* trigonal In₂AlP₂Sb [P3̄m1, No. 164]: optB88-vdW lowest optical phonon at the zone centre (negative if imaginary) 55.92 cm⁻¹
* rhombohedral PtV₂Ge₄ [R3̄m, No. 166], at the lattice parameters of PtNi₂Ge₄: DFT (LDA) net magnetic moment 0.00 μB per atom
* trigonal TlLiIrCl₆ [P312, No. 149]: MACE-MPA-0 (machine-learned potential) (remark: doubtful: it relaxed to a cell whose proportions differ from the given one's by over 8%) elastic constant C44 5.91 GPa, Poisson's ratio (Hill average) 0.296, longitudinal speed of sound in a polycrystal 2.224 km/s, transverse speed of sound in a polycrystal 1.196 km/s, elastic Debye temperature 129.1 K
* Be2C [Fm-3m]: AFQMC volume 6.8 Å³ per atom [lab value: volume 6.77 Å³/atom (diffraction)]
* Sc3Tl [Pm-3m]: DFT (PBEsol) lowest optical phonon at the zone centre (negative if imaginary) 120.9 cm⁻¹
* tetragonal Au₈Ag [I4/mmm, No. 139], +1% strain applied along the [110] axis: DFT (r2SCAN) volume 17.8 Å³ per atom
* tetragonal GdTe₂ (gadolinium ditelluride) [P4/nmm, No. 129], -1% strain applied along the [001] axis: hybrid DFT (HSE06) theoretical band gap 0.00 eV
* tetragonal Li₂MnCl₄ [I4̄, No. 82]: SCAN net magnetic moment 0.71 μB per atom